DFT results

1. Sr₂AlO₄ (I4/mmm): r2SCAN meta-GGA bulk modulus B0 126 GPa
2. Sr2Sn (Pnma): HSE06, with r2SCAN's spin-orbit correction calculated bandgap of the PV cell absorber 0.57 eV
3. Zr₃ZnS (Cmcm), (001) face: r2SCAN meta-GGA γ_surf 1.65 J m-2
4. YPS4 (P-1): r2SCAN+rVV10 volume per atom 23.6 Å³ per atom; vs lab value: YPS4 (I41/acd): volume = 22.47 Å³/atom (diffraction)
5. Ca₄Ni₃C₅ (C2/m), (111) face, no spin: r2SCAN meta-GGA workfunction 2.63 eV
6. orthorhombic NiGe (Pnma), (001) surface, no spin: r2SCAN meta-GGA workfunction 4.55 eV
7. SbAsTeSe2 (R3m): diffusion Monte Carlo on cohesion (with LDA's fixed nodes, against r2SCAN+rVV10) DMC correction to the cohesive energy -0.21 eV atom⁻¹
8. SrMgSi (Pnma): LAK formation energy from the elements -0.39 eV atom⁻¹
9. orthorhombic Mn₃V₂O₈, double counting: fixed, bands: pbesol, kelvin: 600: PBEsol+DMFT at 600 K with a fixed double counting relative DMFT spectral weight of the magnetic ions at the poorer gap edge (taken as 0 for no gap or a gap set by a wide band) 2 %
10. TiTaN (P4/nmm): r2SCAN meta-GGA G 100 GPa, elastic modulus (E) 265 GPa
11. Pr₂Pd₃P₄ (P4̄m2): r2SCAN meta-GGA G 61 GPa, elastic modulus (E) 157 GPa
12. GdCo₂Ni₂B (Cmm2): r2SCAN meta-GGA bulk modulus B0 163 GPa